r²SCAN predicts that Sc<sub>2</sub>SbS (Pmmn) has a volume per atom of 22 Å³ per atom.

MACE-MPA-0 (machine-learned potential) predicts that Cs3VO2S2 (Imm2) has a volume per atom of 33 Å³ per atom.

GGA-PBEsol gives MgRu<sub>2</sub>Al<sub>3</sub> (P4/mmm) a volume per atom of 15 Å³ per atom.

r²SCAN gives Ba<sub>2</sub>Y<sub>4</sub>Se<sub>3</sub>S<sub>3</sub> (C2/m) a volume per atom of 26 Å³ per atom.

SevenNet-l3i5 (machine-learned potential) gives W<sub>2</sub>Mo<sub>9</sub> (C2/m) a volume per atom of 16 Å³ per atom.

optPBE-vdW predicts that Sr<sub>2</sub>PbSnO (P4/mmm) has a volume per atom of 27 Å³ per atom.

GGA-PBEsol gives HfTiW<sub>2</sub>As<sub>4</sub> (Cm) a volume per atom of 17 Å³ per atom.

r²SCAN gives Hf3ZrIn4N8 (I4mm) a volume per atom of 12 Å³ per atom.

GGA-PBEsol predicts that Nb<sub>3</sub>Cr (Fm-3m) has a volume per atom of 16 Å³ per atom.

HSE predicts that La<sub>3</sub>LuCr<sub>4</sub>C<sub>2</sub>Si<sub>4</sub> (Amm2) has a volume per atom of 18 Å³ per atom.

GGA-PBEsol gives PdNi<sub>2</sub> (P-3m1) a volume per atom of 12 Å³ per atom.

Measurements on WIr (Pmma) find a volume of 14.78 Å³/atom (diffraction). GGA-PBEsol gives B19 WIr a volume per atom of 15 Å³ per atom.